Computed values

BaFe2O5Y (Pmma) by r²SCAN => volume per atom 12.8 Å³/atom; vs measured: volume 12.89 Å³/atom (diffraction)
half-Heusler AuPbY by r²SCAN => ΔHf -0.82 eV/atom
Bi2MnSe4 (C2/m) by r2SCAN+rVV10 => volume per atom 26.4 Å³/atom
Cu2MgMnP2 (Pmn2_1) by r²SCAN => computed minimum vertical gap between the valence and conduction bands 0.24 eV
Cl9Lu2Rb3 (P-3m1) by r2SCAN+rVV10 => magnetic moment per atom 0.00 μ_B/atom
Al3La2Mg (R-3m) by r²SCAN => ΔHf -0.45 eV/atom
LiBF4 (C2221) by HSE06 => computed minimum vertical gap between the valence and conduction bands 10.71 eV
α-LiFeO2-type lithium indium oxide by r2SCAN+rVV10 => ΔHf -2.00 eV/atom
Li2CaMgN2 (P21/m) by a learned potential, on a structure that the potential relaxed and DFT didn't => volume after relaxation with a machine-learning interatomic potential instead of DFT 12.21 Å³/atom, MLIP formation energy (MLIP-relaxed structure, no DFT relaxation) -0.706 eV/atom, ΔE_MLIP vs. competing phases (MLIP-relaxed, not DFT-relaxed) 43 meV atom⁻¹
NiMnCl4 (Fdd2), element: Ni by r2SCAN+U+V => mean U_LR (r2SCAN) 5.20 eV, r2SCAN linear-response inter-site V averaged over the ligands -0.01 eV
SnF3 (Imma) by PBE => density ρ 2.69 g/cc, decomposition energy (negative if stable) 67 meV atom⁻¹, cohesive energy 4.01 eV/atom
Br7Cl11P2 (P1) by r2SCAN+D4 => density ρ 2.61 g/cc
NaSb3O8 (P2) by LDA => volume per atom 11.4 Å³/atom
BaFe4O7 (P312) by r²SCAN => site magnetic moment (max.) 3.85 Bohr magnetons, spontaneous magnetization 0.00 T, E(lowest non-FM order) − E(FM) -413 meV per magnetic atom
YNi2Ga2 (I4/mmm) by r²SCAN => ΔHf -0.58 eV/atom
Rb2CrTe2 (Ibam) by r²SCAN => ΔHf -0.90 eV/atom